B2 AgCd, +2.4% uniaxial strain along [111] | MS2 | mean density of states in a window of roughly ±0.2 eV centred on E<sub>F</sub> 0.252 states/eV per atom | ⟨v<sub>F</sub>⟩ 15.23 10⁵ m/s
GaScInN<sub>3</sub> (I4mm) | PET-MAD-S 1.6 (machine-learned potential) (remark: without LO-TO splitting) | maximum zone-center phonon frequency (no LO-TO splitting) 680 cm^-1
rock-salt magnesium selenide (Fm-3m) | revTPSS | theoretical minimum vertical band gap 2.868 eV [measured: MgSe (zinc blende, F-43m): band gap = 4.05 eV (300 K)]
ceria (CeO<sub>2</sub>) (Fm-3m), +0.75% biaxial strain in the (001) plane | GGA-PBEsol | volume 13.2 A^3/atom [measured: unstrained CeO2 (Fm-3m): volume = 13.19 Å³/atom (295 K, diffraction)]
wurtzite ZnO (P63mc), -1% biaxial strain in the (0001) plane | RPBE | E<sub>strain</sub> 1.813 meV/atom | avg. in-plane stress (+ = tension) -2.092 GPa
rock-salt silicon carbide | GGA-PBE | mean density of states in a window of roughly ±0.2 eV centred on E<sub>F</sub> 0.153 states/eV per atom | ⟨v<sub>F</sub>⟩ 5.056 10⁵ m/s | ΔE relative to the ZB phase 744.7 meV/atom
ZnGeN<sub>2</sub> (zinc germanium nitride) (R-3m), -3.6% biaxial strain in the (0001) plane | PET-MAD-S 1.6+D3(BJ) (machine-learned potential) | volume 8.8 A^3/atom [measured: unstrained ZnGeN2 (Pna21): volume = 11.40 Å³/atom (diffraction)]
LiCu<sub>2</sub>Al (Fm-3m) | PET-OMAD-S (machine-learned potential) | volume 12.3 A^3/atom